When Na5Li3O4 (P-43m) is calculated with PBEsol+D3(BJ) (remark: doubtful: the cell and its end members may not have kept one structure), the ΔE_mix vs. Fm3̄m Li₂O and Fm3̄m Na₂O is 109.0 meV atom⁻¹.
We ran r2SCAN+rVV10 on TiAl3-type VPt₃ and found that its mean atomic volume is 14.6 Å^3/atom. Measurements on it find a volume of 14.58 Å³/atom (diffraction).
When Cd₂ZnS₂Te (I4̄m2) is calculated with LDA, the enthalpy of formation is -0.59 eV atom⁻¹.
We ran HISS on MgAg₂SiSe₄ (I4̄) and found that its bulk modulus B is 53 GPa.
We ran HSE on Ti₃GaC (Pm3̄m) and found that its mean atomic volume is 14.1 Å^3/atom.
When Mg₂Pb₃S₅ (R3̄m) (+1% uniaxial strain along [1-100]) is calculated with HSE, the calculated direct gap E_g,dir is 1.365 eV, the strain energy per atom is 0.492 meV atom⁻¹ and the uniaxial stress (+ tensile, − compressive) is 0.688 GPa.
We ran r²SCAN on ordered Na₀.₄K₀.₆Br (C2/m) (remark: without LO-TO splitting) and found that its highest-frequency Γ mode without LO–TO splitting is 154 1/cm.
We ran r2SCAN+D3(BJ) on InGa₅Te₃Se₃ (Cm) (+2% uniaxial strain along [010], other dimensions held) and found that its average nearest-neighbour interatomic distance is 2.515 angstrom, its minimum first-shell distance around In is 2.615 angstrom and its maximum first-shell In–neighbour separation r_max is 2.829 angstrom.
We ran r²SCAN on ordered Zr₂As₀.₅P₀.₅ (Imma) and found that its enthalpy of formation is -1.04 eV atom⁻¹.
We ran PBEsol+DMFT on Mn₃RuSn₈ (P422) and found that its largest long-lived d-shell local moment in the paramagnetic state is 3.237 μ_B and its largest instantaneous d-electron local moment is 3.444 μ_B.
When R-Nb2O5 (C2/m) (+2% uniaxial strain along [010]) is calculated with GGA-PBEsol, the lowest q = 0 optical phonon frequency ν_opt (minus sign if imaginary) is 120.9 1/cm, the ⟨ε_∞⟩ is 5.278 and the long-wavelength refractive index n_∞ averaged over polarisation directions is 2.297. Measurements on unstrained Nb2O5 (B, C2/c) find a refractive index of 2.64 (at 632.8 nm).
We ran r²SCAN on CaCu₂P₂ (P3̄m1) and found that its mean atomic volume is 17.3 Å^3/atom.